Simulation summary

Formula, Symmetry, Case, expt., Functional, Remark, Result
Hf4AlC2N, P63mc, -, -, r²SCAN, -, mass density 11.38 g cm⁻³; energy relative to competing phases 52 meV atom⁻¹; cohesive energy (E_coh) 7.27 eV atom⁻¹; N(EF) 0.52 per eV per atom
inverse perovskite La3SnN, -, -, -, r²SCAN, -, modulus of elasticity in shear 44 GPa; E-modulus 111 GPa
barium dysprosium manganese oxide BaDy2MnO5, Pnma, (001) surface plane, -, r2SCAN+U, -, surface energy 1.24 J/m2
holmium boride HoB, Cmcm, -, -, r2SCAN+D4, -, modulus of elasticity in shear 54 GPa; E-modulus 130 GPa
(10-1)-oriented mercury(II) tellurite surface, P-1, -, -, r²SCAN, -, IP 6.43 eV
GeTe, Pnma, -, GeTe (Fm-3m): volume = 27.27 Å³/atom (diffraction), r2SCAN+D4, -, volume 28.7 A^3/atom
platinum silicide Pt5Si2, P4/mmm, -, -, r²SCAN, -, magnetization M 0.00 μB/atom
Mn-Fe compound Mn5Fe, Cmmm, (010) surface plane, -, r²SCAN, "on (010), next to Mn", "energy of dissociatively adsorbed H2O with adjacent fragments, using the r²SCAN functional -1.56 eV"
Co-Ni compound Co12Ni17, I-43m, -, -, r²SCAN, -, mass density 9.04 g cm⁻³; energy relative to competing phases 82 meV atom⁻¹; cohesive energy (E_coh) 4.62 eV atom⁻¹; N(EF) 0.79 per eV per atom
BaMn2Si2O7, C2/c, (112) surface, -, r2SCAN+U, -, surface energy 0.88 J/m2
MgMnO3, R-3, -, -, r²SCAN, -, surface oxygen vacancy formation energy 3.30 eV
Ba8Sr2PdAu3O16, P-4m2, -, -, r²SCAN, the magnetic order is undecided, magnetization M 0.03 μB/atom
AgAsO3, R-3, -, -, derived from a search for surface states (r2SCAN), may differ on a face or cut of like energy, "semi-local surface gap normalised to the bulk value, Eg,surf/Eg,bulk 100 %"
zirconium molybdenum silicide ZrMoSi, Pnma, (101) surface plane, -, RPBE, "on (101), with the saddle 0.42 eV below the gas", dissociative adsorption barrier of gas-phase N2 (RPBE) 0.00 eV
(011)-oriented sodium peroxide surface, Immm, -, -, the study of adsorption in HSE06 (starting from r2SCAN's structures), -, HSE06 ΔE_ads(H) -1.07 eV
Sc2Te5O13, P-1, -, -, r2SCAN+rVV10, -, volume 14.0 A^3/atom